Cr3Si-type Nb3Si (-0.5% axial strain in the [110] direction) was studied in DFT-r2SCAN, where its atomic volume equals 16.5 Å³/atom. As measured, unstrained Nb3Si (Pm-3m) has a volume of 18.79 Å³/atom (diffraction).
Within PET-OMat-S (machine-learned potential), tetragonal La2O2Te (lanthanum oxytelluride) (space group I4/mmm) (+1.5% axial strain in the [110] direction) is found to have an atomic volume of 22.8 Å³/atom. Measurements on unstrained La2O2Te (I4/mmm) find a volume of 22.26 Å³/atom (diffraction).
monoclinic MgNbVO2F8 (space group Cm) (+2.4% axial strain in the [100] direction) was studied in r2SCAN+rVV10, where its atomic volume equals 14.7 Å³/atom.
Within HISS, cubic Mg2GeO4 (magnesium orthogermanate) (space group Fd-3m) (+3% axial strain in the [001] direction) is found to have an atomic volume of 10.0 Å³/atom. As measured, unstrained Mg2GeO4 (Fd-3m) has a volume of 10.01 Å³/atom (diffraction).
tetragonal TiRhAl6 (space group P4/mmm) was studied in DFT-PBEsol, where its atomic volume equals 14.9 Å³/atom.
Within HISS, monoclinic Y4BNS2 (space group P2/m) is found to have an atomic volume of 19.0 Å³/atom.
rhombohedral InBNP (space group R3m) (pressure: 10 GPa) was studied in DFT-HSE06, where its atomic volume equals 12.9 Å³/atom.
Within SevenNet-l3i5 (machine-learned potential), Cs2La2ZnCdTe6 (space group Amm2) is found to have an atomic volume of 41.1 Å³/atom.
tetragonal MgZn8 (space group I4/mmm) was studied in r2SCAN+SOC, where its atomic volume equals 14.9 Å³/atom.
Within DFT (LDA), rock-salt magnesia (-2% axial strain in the [001] direction) is found to have an atomic volume of 8.9 Å³/atom. As measured, unstrained MgO (Fm-3m) has a volume of 9.35 Å³/atom (300 K, diffraction).
Within GFN1-xTB (tight binding), rhombohedral ordered Sn0.5Ge0.25Si0.25 (space group R3m) is found to have an atomic volume of 27.9 Å³/atom.
rhombohedral CaCdSe2 (space group R-3m) was studied in PBEsol+D3(BJ), where its atomic volume equals 22.9 Å³/atom.
Within MACE-MPA-0 (machine-learned potential), Al2In2PAsSb2 (space group Cm) is found to have an atomic volume of 28.5 Å³/atom.
tetragonal TaNbMoRh (space group P4mm) was studied in vdW-DF3-opt2, where its atomic volume equals 16.2 Å³/atom.
Within AM05, Cu3Au-type HfIr3 is found to have an atomic volume of 15.0 Å³/atom. As measured, HfIr3 (Pm-3m) has a volume of 15.13 Å³/atom (diffraction).
Within DFT (LDA), monoclinic Zn2Sn2Sb3P (space group C2) is found to have an atomic volume of 27.7 Å³/atom.
Within DFT-r2SCAN, Ba4O3 (space group P-43m) is found to have an atomic volume of 31.7 Å³/atom.
Within CAM-B3LYP+SOC, rhombohedral LaBiGa2O6 (space group R3) is found to have an atomic volume of 12.0 Å³/atom.
Within DFT-PBEsol, half-Heusler ScNiSb (space group F-43m) is found to have an atomic volume of 18.3 Å³/atom.
L12 Fe3Ge (-1% axial strain in the [111] direction) was studied in BEEF-vdW, where its atomic volume equals 12.1 Å³/atom. Experimentally, unstrained Fe3Ge (P63/mmc) has a volume of 12.21 Å³/atom (diffraction).
tetragonal Sc3ZnAl2 (space group P4/mmm) was studied in DFT (LDA), where its atomic volume equals 17.8 Å³/atom.
Within MACE-MPA-0+D3(BJ) (machine-learned potential), Ca2C4N4Se3S (space group P1) is found to have an atomic volume of 18.9 Å³/atom.
monoclinic LuTaO4 (lutetium tantalate) (space group C2/m) was studied in DFT-r2SCAN, where its atomic volume equals 14.7 Å³/atom. Experiment gives LuTaO4 (P2/c) a volume of 11.92 Å³/atom (diffraction).
Within SCAN, orthorhombic Pt2CuAl (space group Cmmm) is found to have an atomic volume of 13.4 Å³/atom.
Within r2SCAN+rVV10, La3FeGe (space group P4mm) is found to have an atomic volume of 26.9 Å³/atom.
Within DFT (LDA), orthorhombic Si2CGe (space group Fmm2) is found to have an atomic volume of 15.8 Å³/atom.
YScO2 (space group R-3m) was studied in DFT-HSE06, where its atomic volume equals 16.6 Å³/atom.
Within DFT-r2SCAN, tetragonal FePd2Rh (space group I-4m2) (pressure: 4 GPa) is found to have an atomic volume of 13.9 Å³/atom.
tetragonal Hf3Fe2Ni (space group P4/mmm) (+3% axial strain in the [100] direction) was studied in MACE-MPA-0 (machine-learned potential), where its atomic volume equals 15.8 Å³/atom.
Within DFT-PBEsol, Ag4In (space group C2/m) is found to have an atomic volume of 17.5 Å³/atom.
Within PET-MAD-S 1.6+D3(BJ) (machine-learned potential), orthorhombic In2GaAl2Sb5 (space group Imm2) is found to have an atomic volume of 31.0 Å³/atom.
Within rVV10, trigonal HfZrSe2Te2 (space group P3m1) is found to have an atomic volume of 28.7 Å³/atom.